First-principles data

LDA gives Sc₂As₂STe₅ in No. 160 a theoretical electronic band gap of 0.69 eV.
WC gives Ca2ThTe4 in Cmmm (remark: doubtful) an effective mass of electrons of 0.51 m0.
PBEsol gives Ir₆SiGe in No. 121 (+2.25% uniaxial strain along [001], other dimensions held) a DOS near EF (about ±0.2 eV) of 0.569 states/eV per atom, an energy relative to the unstrained structure of 11.01 meV atom⁻¹ and an applied uniaxial stress (σ > 0 for tension) of 10.88 GPa.
PBEsol predicts that CaPtAl₂ in No. 160 has a directionally averaged resistivity–mean free path product of 13.37 10⁻¹⁶ Ω m², an in-plane ρλ product of 12.67 10⁻¹⁶ Ω m², a ρλ product along [001] of 15.04 10⁻¹⁶ Ω m², a Poisson's ratio from the Hill-averaged bulk and shear moduli of 0.245, a longitudinal sound velocity vl (polycrystalline) of 4.718 km/s and a S-wave velocity of the polycrystalline material of 2.741 km/s.
PET-MAD-S 1.6 (machine-learned potential) gives NaAlTe₂ in No. 122 a bulk modulus B0 of 24 GPa.
Experimentally, unstrained ZnSe (P63mc) has a volume of 22.39 Å³/atom (diffraction). PET-OMAD-S (machine-learned potential) predicts that wurtzite ZnSe in P63mc (-3% biaxial strain in the (10-10) plane) has an average volume per atom of 21.6 Å3/atom.
evGW0@r2SCAN gives Na₂CdZnF₆ in No. 225 a theoretical electronic band gap of 7.04 eV.
LDA gives AgGa3As2Se2 in P-4m2 (remark: without LO-TO splitting) a top zone-centre optical mode of 281 cm^-1.
PET-OMat-S (machine-learned potential) gives La3CuAl3Si2 in P-62m an arithmetic mean of the Voigt and Reuss shear moduli of 38.55 GPa, a Hill-averaged Young's modulus of 98.13 GPa, a C11 of 101.0 GPa, a C12 of 46.88 GPa, a C13 of 57.76 GPa and a C33 of 129.7 GPa.
r2SCAN+D3(BJ)-ATM predicts that strontium trisulfide in No. 7 has an effective mass of electrons of 0.89 m0.
HSE06 predicts that HfRuIrAl in No. 216 (-1% uniaxial strain along [111]) has an average volume per atom of 15.0 Å3/atom.
vdW-DF-C09 predicts that Cs2SCl6 in Fm-3m has an E_f of -1.65 eV per atom.